Computed values

Calculations on rhombohedral MgZnSi2O6 [R3, No. 146] with DFT-PBEsol yield a shear modulus (Hill average) of 102.3 GPa, a Young's modulus (Hill average) of 262.6 GPa, an elastic constant C11 of 434.6 GPa, an elastic constant C12 of 153.7 GPa and an elastic constant C13 of 86.50 GPa. Calculations on cubic CaSbO3 [Pm-3m, No. 221] with DFT-PBEsol yield a volume of 14.2 Å³ per atom. With SCAN, we obtain for cubic CaCu3Os4O12 [Im-3, No. 204] a net magnetic moment of 0.38 μB per atom. With DFT-PBE, we obtain for ZnSiO3 [Ibam] (+1.2% uniaxial strain along [001]) a volume of 14.4 Å³ per atom. Measurements on unstrained ZnSiO3 (C2/c) find a volume of 11.05 Å³/atom (diffraction). With DFT-r2SCAN, we obtain for trigonal Sn4C9Si3 [P3m1, No. 156] a density of 5.241 g/cm³, a mean distance to the nearest neighbour of 1.904 Å, a lattice constant a of 3.175 Å, a lattice constant c of 24.21 Å and a mean distance from the C site to its 4 nearest neighbours of 1.954 Å. Calculations on orthorhombic ZrTi3O8 [C222, No. 21] with DFT-PBE yield a lattice constant a of 5.444 Å, a lattice constant b of 10.02 Å, a lattice constant c of 5.451 Å, a density of 4.053 g/cm³, a mean distance to the nearest neighbour of 1.954 Å and a shortest distance from Zr to its first shell of neighbours of 2.059 Å. Calculations on orthorhombic W2MoCrC4 [Pmm2, No. 25] with MACE-MPA-0 (machine-learned potential) yield a bulk modulus of 383 GPa. Calculations on orthorhombic MgGaScO4 [Imma, No. 74] with DFT-PBEsol yield a mean electron effective mass of 0.34 electron masses. With DFT-PBEsol, we obtain for B8 FeO [P63/mmc] a net magnetic moment of 0.00 μB per atom. Calculations on V2W3 [C2/m] with DFT-PBEsol yield a shortest distance from V to its first shell of neighbours of 2.589 Å and a longest distance from V to its first shell of neighbours of 3.089 Å. With DFT-PBEsol, we obtain for chalcopyrite AgInS2 [I-42d] (remark: doubtful: the gap is so narrow that the bands may be inverted) a hole mass (harmonic mean over directions) of 0.145 m_e. With HSE06@PBE, we obtain for tetragonal In5AlP6 [P-4m2, No. 115] (+1.2% uniaxial strain along [001]) a calculated smallest direct gap of 1.375 eV.